When TaS2 (space group P2_1/c) is calculated with DFT-LDA (remark: doubtful: it includes the strain energy of another functional's geometry), the formation enthalpy is -1.05 eV per atom. Measurements on TaS2 (P63/mmc) find a formation enthalpy of -354 kJ/mol (powder, Kubaschewski's thermochemical tables).
When InFe5S8 (space group C2/m) is calculated with DFT (PBEsol), the mean atomic volume is 14.7 Å^3/atom.
We ran DFT (PBEsol) on CdMnSSe (space group Pmm2) and found that its G_VRH is 14.75 GPa, its Hill-averaged Young's modulus is 40.66 GPa, its maximum site-projected spin moment is 4.296 μ_B, its isotropic Poisson ratio (VRH) is 0.378, its polycrystalline longitudinal sound velocity is 3.997 km/s and its transverse sound velocity vt of the polycrystalline aggregate is 1.770 km/s.
When Sr3LiPd3 (space group Cmcm) is calculated with HSE12s, the calculated electronic band gap is 0.00 eV.
We ran DFT (PBEsol) on SrScPt2Ga2 (space group P-3m1) and found that its lowest zone-centre optic mode frequency (negative when imaginary) is 63.68 cm⁻¹.
We ran r2SCAN meta-GGA on Mg2SiS4 (space group P-3m1) (uniaxial strain ∥ [11-20]: +1%) and found that its me* is 0.34 mₑ.
When Al4B3Sb7 (space group Imm2) is calculated with PET-OMat-S (machine-learned potential), the G_VRH is 37.15 GPa, the Hill-averaged Young's modulus is 93.07 GPa, the isotropic Poisson ratio (VRH) is 0.253, the Vickers hardness predicted by an empirical model is 5.610 GPa, the polycrystalline longitudinal sound velocity is 4.859 km/s and the transverse sound velocity vt of the polycrystalline aggregate is 2.796 km/s.
We ran DFT (PBEsol) on ordered Sr0.8Ca0.2Te (space group R-3m) and found that its me* is 0.33 mₑ.
When Co3Ge (space group Pm-3m) is calculated with PET-OMat-S (machine-learned potential), the polycrystalline longitudinal sound velocity is 5.108 km/s, the transverse sound velocity vt of the polycrystalline aggregate is 2.388 km/s and the Debye temperature (elastic) is 356.1 K.
When HfZr2Rh3 (space group Immm) (-1.5% biaxial (001) strain at constant perpendicular cell length) is calculated with DFT (PBEsol), the density of states within about 0.2 eV of the Fermi energy is 0.424 states/eV per atom, the strain energy Es is 11.39 meV/atom and the average in-plane stress (tensile positive) is -6.955 GPa.
We ran r2SCAN meta-GGA on ordered Zn0.2Hg0.8S0.4Se0.6 (space group I-4m2) and found that its unit-cell parameter a is 4.196 Å, its lattice parameter c is 30.30 Å, its ρ is 7.277 g/cm^3 and its mean nearest-neighbour distance is 2.565 Å.
We ran DFT (PBEsol) on LaAuPb (space group P6_3mc) and found that its mean atomic volume is 26.3 Å^3/atom.